First-principles data

CdZn7O8 (P3m1, no. 156), (11-20) plane strained biaxially by -1%
functional: HSE
lattice constant a: 3.276 Å
lattice constant c: 21.19 Å
density: 5.827 g/cm³
mean distance to the nearest neighbour: 1.986 Å
shortest distance from Zn to its first shell of neighbours: 1.964 Å
longest distance from Zn to its first shell of neighbours: 1.995 Å

FeBiO4 (I4_1/a, no. 88), 6 GPa
functional: r²SCAN
lattice constant a: 5.051 Å
lattice constant c: 10.96 Å
density: 7.807 g/cm³
mean distance to the nearest neighbour: 1.832 Å
shortest distance from Fe to its first shell of neighbours: 1.753 Å
longest distance from Fe to its first shell of neighbours: 1.753 Å

Pb3Si13 (R3m, no. 160)
functional: r²SCAN
lattice constant a: 4.022 Å
lattice constant c: 79.66 Å
density: 4.405 g/cm³
mean distance to the nearest neighbour: 2.402 Å
shortest distance from Si to its first shell of neighbours: 2.334 Å
longest distance from Si to its first shell of neighbours: 2.663 Å

As4SnS8 (F-43m), at 4.5 GPa
functional: r²SCAN
lattice constant a: 10.42 Å
density: 3.963 g/cm³
mean distance to the nearest neighbour: 2.401 Å
mean distance from the Sn site to its 4 nearest neighbours: 2.360 Å

Pt2NiZn (Pmmm, no. 47), opposite spins on successive (001) layers
functional: r²SCAN
lattice constant a: 2.800 Å
lattice constant b: 3.517 Å
lattice constant c: 5.574 Å
density: 15.55 g/cm³
mean distance to the nearest neighbour: 2.637 Å

palladosilicide (palladium silicide), under uniaxial strain of +1.5% in the [11-20] direction
functional: r²SCAN
lattice constant a: 6.477 Å
lattice constant c: 3.468 Å
density: 9.439 g/cm³
mean distance to the nearest neighbour: 2.466 Å
shortest distance from Pd to its first shell of neighbours: 2.414 Å
longest distance from Pd to its first shell of neighbours: 2.853 Å
experimental value: unstrained Pd2Si (Fe2P type (C22), P-62m): a = 6.496 Å (Pd-rich limit); unstrained Pd2Si (P-62m): density = 9.59 g/cm³

InAl7As7P (Cm, no. 8)
functional: r²SCAN
lattice constant a: 13.38 Å
lattice constant b: 4.029 Å
lattice constant c: 13.96 Å
density: 3.849 g/cm³
mean distance to the nearest neighbour: 2.445 Å
β of the conventional cell: 100.0 °

CrCoPt2 (P4/mmm, no. 123), (001) plane strained biaxially by +3%
functional: GGA-PBEsol
remark: doubtful
lattice constant a: 3.903 Å
lattice constant c: 3.581 Å
density: 15.26 g/cm³
mean distance to the nearest neighbour: 2.648 Å
shortest distance from Pt to its first shell of neighbours: 2.648 Å
longest distance from Pt to its first shell of neighbours: 2.760 Å
experimental value: unstrained CrCoPt2 (P4/mmm): a = 3.819, c = 3.746 Å (diffraction)

FeBr3 (ferric bromide) (R-3, no. 148), 1 GPa
functional: r²SCAN+rVV10
lattice constant a: 6.341 Å
lattice constant c: 17.79 Å
density: 4.753 g/cm³
mean distance to the nearest neighbour: 2.524 Å
shortest distance from Fe to its first shell of neighbours: 2.524 Å
longest distance from Fe to its first shell of neighbours: 2.528 Å
experimental value: FeBr3 (hexagonal, R-3) at ambient pressure: density = 4.5 g/cm³; FeBr3 (α-TiCl3 type, R-3) at ambient pressure: a = 6.42, c = 18.4 Å (X-ray diffraction)

Hf4Mn (Ibam, no. 72)
functional: GGA-PBEsol
lattice constant a: 5.781 Å
lattice constant b: 12.64 Å
lattice constant c: 5.338 Å
density: 13.10 g/cm³
mean distance to the nearest neighbour: 2.635 Å
shortest distance from Hf to its first shell of neighbours: 2.559 Å

Hf3S5Te (P3m1, no. 156)
functional: r²SCAN+D3(BJ)
lattice constant a: 3.667 Å
lattice constant c: 18.14 Å
density: 6.472 g/cm³
mean distance to the nearest neighbour: 2.572 Å
shortest distance from S to its first shell of neighbours: 2.505 Å
longest distance from S to its first shell of neighbours: 2.549 Å

CoNi3Cu2 (P3m1, no. 156)
functional: GGA-PBEsol
lattice constant a: 2.466 Å
lattice constant c: 12.15 Å
density: 9.397 g/cm³
mean distance to the nearest neighbour: 2.449 Å
shortest distance from Co to its first shell of neighbours: 2.432 Å
longest distance from Co to its first shell of neighbours: 2.466 Å

L12 Fe3Pt (Pm-3m, no. 221)
functional: r²SCAN
lattice constant a: 3.743 Å
density: 11.48 g/cm³
mean distance to the nearest neighbour: 2.647 Å
shortest distance from Pt to its first shell of neighbours: 2.647 Å
longest distance from Pt to its first shell of neighbours: 2.647 Å
experimental value: a = 3.727 Å (Cu3Au type (L1_2))

Ba4TiRuO8 (Cmmm, no. 65), under uniaxial strain of -1% in the [010] direction
functional: HSE
lattice constant a: 5.708 Å
lattice constant b: 13.05 Å
lattice constant c: 5.705 Å
density: 6.457 g/cm³
mean distance to the nearest neighbour: 2.180 Å
shortest distance from Ba to its first shell of neighbours: 2.704 Å

hcp krypton, 1.5 GPa
functional: HSE06+D3
lattice constant a: 3.840 Å
lattice constant c: 6.290 Å
density: 3.465 g/cm³
mean distance to the nearest neighbour: 3.840 Å
mean distance from the Kr site to its 12 nearest neighbours: 3.844 Å
experimental value: Kr (solid, Fm-3m) at ambient pressure: density = 3.09 g/cm³ (solid, cryogenic)

Ga7N3As3Sb (Imm2, no. 44), under uniaxial strain of +1% in the [100] direction
functional: r²SCAN
lattice constant a: 3.704 Å
lattice constant b: 3.722 Å
lattice constant c: 36.68 Å
density: 5.758 g/cm³
mean distance to the nearest neighbour: 2.221 Å
shortest distance from As to its first shell of neighbours: 2.383 Å